Calculated properties

compound & symmetry & method & result & observed \\
\hline
N$_2$NaV & No. 122 & r²SCAN & density 3.15 g/cm³; cohesive energy E$_c$ 4.74 eV atom⁻¹ & - \\
SrPd2P4 & I4/mmm & r²SCAN & V/N 20 A^3/atom & - \\
AsLaLi$_3$Sb & No. 10 & r²SCAN & density 4.64 g/cm³; formation energy ΔE$_{cp}$ relative to the most competing phases 19 meV atom⁻¹; cohesive energy E$_c$ 3.44 eV atom⁻¹ & - \\
PdRhZn$_2$ & No. 225 & r²SCAN & density 10.43 g/cm³; cohesive energy E$_c$ 3.68 eV atom⁻¹; density of states at the Fermi energy 0.237 per eV per atom & - \\
NaN$_3$ (sodium azide) & No. 194 & r²SCAN+rVV10 & V/N 14 A^3/atom & - \\
CaMgPd$_2$ & No. 225 & r²SCAN & net spin moment 0.0 μB/atom & - \\
γ′-tetrairon nitride & - & r²SCAN & current spin polarization 28 %; minimum directional plasma frequency 3.24 eV; maximum plasma frequency over all directions 3.24 eV; ρλ product 17.0 10⁻¹⁶ Ω m²; resistivity–mean free path product along the most favorable axis 17.0 10⁻¹⁶ Ω m²; ρλ along the worst axis 17.0 10⁻¹⁶ Ω m² & - \\
ordered In$_{0.5}$Ga$_{0.5}$S & No. 11 & r²SCAN+rVV10 & density 4.32 g/cm³; formation energy ΔE$_{cp}$ relative to the most competing phases 27 meV atom⁻¹; cohesive energy E$_c$ 3.67 eV atom⁻¹ & - \\
Tl3AsO4 & Imm2 & HSE06 & calculated band gap E$_g$ 3.3 eV & - \\
Mg(ClO$_2$)$_2$ (magnesium chlorite) & No. 2 & r²SCAN+rVV10 & lowest Γ-point optical vibrational wavenumber 42 cm^-1; ω$_{max}$(Γ) with LO–TO splitting 929 cm^-1 & - \\
Ni$_2$PrSi$_2$ & No. 139 & r²SCAN & K$_0$ 133 GPa & - \\
C$_4$FeSc$_3$ & No. 71 & r²SCAN & V/N 11 A^3/atom & volume 11.16 Å³/atom (293 K, diffraction) \\